DD-r²SCANH with spin-orbit coupling gives tetragonal gallium vanadate (GaVO4) in I-4, No. 82 a calculated E_gap of 7.1 eV.
hybrid DFT (HSE06) gives trigonal CdMg4S5 in P3m1, No. 156 a calculated E_gap of 3.2 eV.
As measured, LaSn3 (Pm-3m) has a Young's modulus of 64 GPa (nanoindentation). DFT-LDA predicts that orthorhombic lanthanum tristannide (LaSn3) in Cmcm, No. 63 has a modulus of elasticity in shear of 36 GPa and a Young's modulus of elasticity of 90 GPa.
DFT (r2SCAN) gives hexagonal C2SiW in P63/mmc, No. 194 a mass per unit volume of 10.64 g/cc, an E_coh of 6.72 eV atom⁻¹ and a N(E_F) of 0.043 per eV per atom.